{"formula": "NbPt2", "sg": "Immm", "case": "+0.8% isotropic strain within the (001) plane", "xc": "HSE06", "remark": "without LO-TO splitting", "highest optical phonon frequency at Γ [cm⁻¹]": 192}
{"formula": "CuHg2GaS4", "sg": "I-4", "xc": "PBEsol", "remark": "without LO-TO splitting", "highest optical phonon frequency at Γ [cm⁻¹]": 338}
{"formula": "YZrCu2Al2", "sg": "P-6m2", "case": "at the lattice parameters of YZrCu2Ga2", "xc": "PET-MAD-S 1.6 (machine-learned potential)", "remark": "without LO-TO splitting", "highest optical phonon frequency at Γ [cm⁻¹]": 335}
{"formula": "LiGaGeSeS3", "sg": "P1", "xc": "r2SCAN", "remark": "without LO-TO splitting", "highest optical phonon frequency at Γ [cm⁻¹]": 387}
{"formula": "TaNb2Se6H3", "sg": "Cm", "xc": "rVV10", "remark": "without LO-TO splitting", "highest optical phonon frequency at Γ [cm⁻¹]": 1216}
{"formula": "SrNiRuGe2", "sg": "I-4m2", "case": "biaxially strained by +3% in the (001) plane, cell otherwise fixed", "xc": "PBEsol", "remark": "without LO-TO splitting", "highest optical phonon frequency at Γ [cm⁻¹]": 262}
{"formula": "AlB2-type scandium diboride", "case": "-1.5% uniaxial strain parallel to [0001]", "xc": "rVV10", "remark": "without LO-TO splitting", "highest optical phonon frequency at Γ [cm⁻¹]": 741}
{"formula": "Cd4Hg2STe5", "sg": "P3m1", "case": "-1% isotropic strain within the (0001) plane", "xc": "PET-OMAD-S (machine-learned potential)", "remark": "without LO-TO splitting", "highest optical phonon frequency at Γ [cm⁻¹]": 262}
{"formula": "CaMnSi2O6", "sg": "R-3", "case": "-1% uniaxial strain along [11-20]", "xc": "SevenNet-l3i5 (machine-learned potential)", "remark": "without LO-TO splitting", "highest optical phonon frequency at Γ [cm⁻¹]": 1064}
{"formula": "Pb2Be4S3Se3", "sg": "P3m1", "case": "at the lattice parameters of Hg2Be4S3Se3", "xc": "PET-MAD-S 1.6 (machine-learned potential)", "remark": "without LO-TO splitting", "highest optical phonon frequency at Γ [cm⁻¹]": 638}
{"formula": "cubic boron monoarsenide", "case": "under uniaxial strain of +1.6% in the [110] direction, other dimensions fixed", "xc": "r2SCAN", "remark": "without LO-TO splitting", "highest optical phonon frequency at Γ [cm⁻¹]": 696, "observed": "unstrained BAs (zinc blende, F-43m): highest zone-centre phonon 698 cm⁻¹ (single crystal, 294 K, Raman spectroscopy)"}
{"formula": "polar orthorhombic hafnium dioxide", "sg": "Pca21", "case": "-4.5% uniaxial strain parallel to [001]", "xc": "PBEsol", "remark": "without LO-TO splitting", "highest optical phonon frequency at Γ [cm⁻¹]": 746, "observed": "unstrained HfO2 (P21/c): highest zone-centre phonon 773 cm⁻¹ (Raman scattering)"}
{"formula": "Mg2AgInSe4", "sg": "I-42m", "case": "-0.75% isotropic strain within the (100) plane", "xc": "PET-OMat-S (machine-learned potential)", "remark": "without LO-TO splitting", "highest optical phonon frequency at Γ [cm⁻¹]": 268}
{"formula": "ZrPd2Au", "sg": "I4/mmm", "xc": "HSE06", "remark": "without LO-TO splitting", "highest optical phonon frequency at Γ [cm⁻¹]": 176}
{"formula": "V3Fe", "sg": "Pm-3n", "case": "-1.5% isotropic strain within the (001) plane", "xc": "r2SCAN", "remark": "without LO-TO splitting", "highest optical phonon frequency at Γ [cm⁻¹]": 379}
{"formula": "In2SbGaAlAs5", "sg": "Cm", "case": "+4.5% uniaxial strain parallel to [001]", "xc": "r2SCAN", "remark": "without LO-TO splitting", "highest optical phonon frequency at Γ [cm⁻¹]": 346}
{"formula": "GaAl3N2P2", "sg": "P3m1", "case": "+4.5% isotropic strain within the (0001) plane", "xc": "PBEsol", "remark": "without LO-TO splitting", "highest optical phonon frequency at Γ [cm⁻¹]": 673}
{"formula": "MgGa2HfO6", "sg": "R3", "xc": "HSE06", "remark": "without LO-TO splitting", "highest optical phonon frequency at Γ [cm⁻¹]": 696}
{"formula": "InScO3", "sg": "R32", "xc": "PET-MAD-S 1.6+D3(BJ) (machine-learned potential)", "remark": "without LO-TO splitting", "highest optical phonon frequency at Γ [cm⁻¹]": 636}
{"formula": "MgHf2C", "sg": "P63/mmc", "xc": "PBEsol", "remark": "without LO-TO splitting", "highest optical phonon frequency at Γ [cm⁻¹]": 607}
{"formula": "Nb2PtAu", "sg": "I4/mmm", "xc": "PBEsol", "remark": "without LO-TO splitting", "highest optical phonon frequency at Γ [cm⁻¹]": 227}
{"formula": "Ag2Cu2TiTe4", "sg": "I-42m", "xc": "r2SCAN", "remark": "without LO-TO splitting", "highest optical phonon frequency at Γ [cm⁻¹]": 274}
{"formula": "TiTaAl6", "sg": "C2/m", "xc": "PET-OMAD-S (machine-learned potential)", "remark": "without LO-TO splitting", "highest optical phonon frequency at Γ [cm⁻¹]": 341}
{"formula": "NiCuAl", "sg": "Imma", "case": "on the lattice of TiCuAl", "xc": "PBEsol", "remark": "without LO-TO splitting", "highest optical phonon frequency at Γ [cm⁻¹]": 506}